Calculated properties

Pd2BaGe(11-20) surface (space group R-3m), film 6.5 angstroms in thickness by PET-OMAD-S (machine-learned potential) -> surface energy 0.85 J m⁻²
Mn5V4Nb (space group P4/mmm) by HSE06 hybrid DFT -> computed band-gap energy 0.00 eV
AsP (space group P3m1), free-standing 2D crystal, thickness of 2 layers by HISS -> computed band-gap energy 1.87 eV [experiment: bulk AsP (alloy, Cmce): band gap 0.23 eV (FTIR absorption)]
paraelectric SnPS3, point defect C_{P}, sublattice concentration 1/8 by DFT (PBEsol) -> computed width of the largest electronic gap close to E_F 1.279 eV, computed ε(lowest unoccupied) − ε(highest occupied) 0.000 eV
SrAl2H2 (space group P-3m1), (11-20) surface, 9.0 Å film by DFT (PBEsol) -> density of states within about 0.2 eV of the Fermi energy 0.386 states/eV per atom
Al4N2PAs (space group P3m1), point defect C_{As}, sublattice concentration 1/4 by DFT-LDA (remark: doubtful: it includes the strain energy of another functional's geometry) -> energy of substitution -0.56 eV
MgRb2I4 (space group I4/mmm) by r2SCAN meta-GGA -> polycrystalline shear modulus in the Voigt-Reuss-Hill approximation 5.92 GPa, Young's modulus E in the Hill approximation 15.59 GPa, second-order elastic constant C11 26.01 GPa, second-order elastic constant C12 6.08 GPa, second-order elastic constant C13 9.01 GPa, second-order elastic constant C33 27.14 GPa
Al8CoZr2 (space group P4/mmm) by r2SCAN meta-GGA -> density of states within about 0.4 eV of the Fermi energy 0.336 states/eV per atom
Pt3VS2Se6 (space group Pm), free-standing 2D crystal, 1-layer slab by rVV10 -> total magnetic moment per atom 0.08 Bohr magnetons per atom
Ir3MoTi4 (space group I4/mmm) by DFT (PBEsol) -> E_f -0.79 eV atom⁻¹
Ta2NbV2C5(1 1 0) surface (space group I4/mmm), film 4.3 angstroms in thickness by DFT (PBEsol) -> density of states within about 0.2 eV of the Fermi energy 0.439 states/eV per atom
In5CoLa (space group P4/mmm), point defect La_{In}^{×} (12-fold site), 28 atoms per supercell, pure elements as reference by r2SCAN meta-GGA -> defect formation energy 1.06 eV
HfZrTa2Te8 (space group P-3m1), neutral Ta vacancy, 36-atom cell by TM -> density of states within about 0.4 eV of the Fermi energy 0.476 states/eV per atom
Pt3CaB (space group P-6m2), point defect H_{i}^{×}, 30-site supercell by HSE12s -> density of states within about 0.4 eV of the Fermi energy 0.171 states/eV per atom
MnTeMoO6 (space group P2_12_12), free-standing 2D crystal, 1-layer slab by rVV10 (remark: not the ground state) -> total magnetic moment per atom 0.56 Bohr magnetons per atom
AlSrSiH(11-20) surface (space group P3m1), film 4.2 angstroms in thickness by DFT (PBEsol) -> valence band maximum below the vacuum level 3.77 eV
MnTi2Ba3O9 (space group P-3m1), point defect Va_{O}^{×} (next to 1 Mn and 1 Ti), 30-site supercell by HSE06 hybrid DFT -> computed width of the largest electronic gap close to E_F 2.728 eV, computed ε(lowest unoccupied) − ε(highest occupied) 2.728 eV, net μ_spin per cell 8 μB, maximum spin magnetic moment on a single atom 3.700 μB
Pd9PtNb2 (space group P4/mmm) by M11-L -> density of states within about 0.4 eV of the Fermi energy 0.760 states/eV per atom
Ni2Pd2TiZrHfAs4 (space group Pm) by r2SCAN meta-GGA -> crystallographic density D_x 8.669 g cm⁻³, mean nearest-neighbour (NN) spacing 2.472 Å, unit-cell parameter a 6.444 Å, unit-cell parameter b 3.824 Å, lattice parameter c 7.366 Å, angle β between the conventional lattice vectors a and c 90.78 deg
AgCs3F4(1 0 0) surface (space group Immm), film 8.1 angstroms in thickness by HISS -> computed band-gap energy 4.18 eV
CaCo2SiP (space group I4mm) by TM -> density of states within about 0.4 eV of the Fermi energy 0.596 states/eV per atom
AuScOSe (space group P2_1), point defect Va_{Sc}^{×} (site 2 of 2), 32-site supercell by r2SCAN+D3(BJ)-ATM (remark: doubtful) -> net μ_spin per cell 0.333 μB, maximum spin magnetic moment on a single atom 0.078 μB
ReTa3Se8 (space group Imm2) by optPBE-vdW -> density of states within about 0.4 eV of the Fermi energy 0.389 states/eV per atom
Mg2YPd3 (space group P4/mmm), neutral O interstitial, 24-atom cell, from the pure elements by HSE06 hybrid DFT (remark: doubtful: it includes the strain energy of another functional's geometry) -> defect formation energy -4.00 eV
SnCu3(1 0 0) surface (space group I4/mmm), film 3.8 angstroms in thickness by PET-MAD-S 1.6 (machine-learned potential) -> surface energy 1.11 J m⁻²
In5TaTi6 (space group Cmmm), point defect Sn_{In} (site 1 of 3), 10% Sn doping by r2SCAN meta-GGA -> density of states within about 0.4 eV of the Fermi energy 0.892 states/eV per atom
ordered Zr0.2Ti0.8(1 0 0) surface (space group I4/m), film 13.1 angstroms in thickness by r2SCAN meta-GGA -> mean nearest-neighbour (NN) spacing 2.818 Å, film thickness (nucleus to nucleus) 12.23 Å, smallest interatomic separation 2.691 Å
NiYMg2(0 1 0) surface (space group Cmcm), film 9.9 angstroms in thickness by DFT-LDA -> density of states within about 0.2 eV of the Fermi energy 0.658 states/eV per atom
LaInF6 (space group Fm-3m), O substituting for F, 1 in 24 by r2SCAN+rVV10 -> computed width of the largest electronic gap close to E_F 4.810 eV, computed ε(lowest unoccupied) − ε(highest occupied) 0.000 eV
Zn2TiMg(1 1 0) surface (space group Fm-3m), film 11.1 angstroms in thickness by HSE12 -> work function Φ 4.36 eV
Zn2La3(0 0 1) surface (space group I4/mmm), film 9.5 angstroms in thickness by DFT (PBEsol) -> density of states within about 0.2 eV of the Fermi energy 0.994 states/eV per atom
CuSrAs(11-20) surface (space group P-6m2), film 10.4 angstroms in thickness by r2SCAN meta-GGA -> valence band maximum below the vacuum level 3.35 eV